formula & symmetry & case & experimental value & functional & result \\
\hline
D019 MoCo3 & P63/mmc & Cu substituting for Co, 1 in 18 & - & GGA-PBE & near-Fermi-level density of states (DOS, window half-width ≈ 0.4 eV) 0.967 states/eV per atom; spin polarisation near the Fermi level -2.29 %; total magnetization of the cell 4.098 Bohr magnetons; maximum spin magnetic moment on a single atom 0.457 Bohr magnetons \\
w-aluminium nitride(10-10) surface & - & film 21.4 angstroms in thickness & AlN (P63mc): ionisation energy = 9.5 eV (air-exposed epitaxial film, unchanged after sputter and anneal, synchrotron ARUPS) & PBE+D3 & E_vac − E_VBM 5.5 eV \\
LaYRe4Si2C2 & Amm2 & - & - & PET-OMat-S (machine-learned potential) & volume per atom 16 Å3/atom \\
AlGa3B2P6 & Pm & - & - & SevenNet-0+D3(BJ) (machine-learned potential) & bulk modulus K 94 GPa \\
chalcopyrite magnesium silicon arsenide & - & - & band gap = 1.83 eV & GGA-PBEsol & calculated energy gap 1.1 eV \\
Ag3PS4 & Pmn21 & (100) surface, 3.8 Å film & - & GGA-PBE & E_vac − E_VBM 5.3 eV \\
Au3NbSe3S & R3m & Mo-on-Nb substitution, 1 out of 4 & - & GGA-PBE & total magnetization of the cell 0.926 Bohr magnetons; maximum spin magnetic moment on a single atom 0.536 Bohr magnetons \\
β-indium(II) selenide & - & isolated sheet, layer count 1 & - & r2SCAN+D3(BJ) & E_vac − E_VBM 6.2 eV \\
CaZn2Sb2 & P-3m1 & Sr-on-Ca substitution, 1 out of 6 & - & GGA-PBE & cell parameter a 4.508 Å; c-axis length 7.519 Å; average bond length at the dopant site (6 nearest neighbors) 3.309 Å; relative change in volume per atom 1.105 % \\
NiSi (nickel monosilicide) & Pmmn & (0 1 0)-oriented surface, film 4.9 angstroms in thickness & NiSi (Pnma): work function = 4.84 eV & GGA-PBEsol & work function φ 4.7 eV \\
NbWMo & - & (010) thin film, thickness t ≈ 9 Å (ordered-cell indices) & - & r2SCAN+rVV10 & work function φ 4.7 eV \\
MgS (magnesium sulphide) & - & (001) thin film, ≈10 Å thick, Mg → Sn substitution at the outermost Mg sites & - & HSE06@PBE & calculated energy gap 1.3 eV \\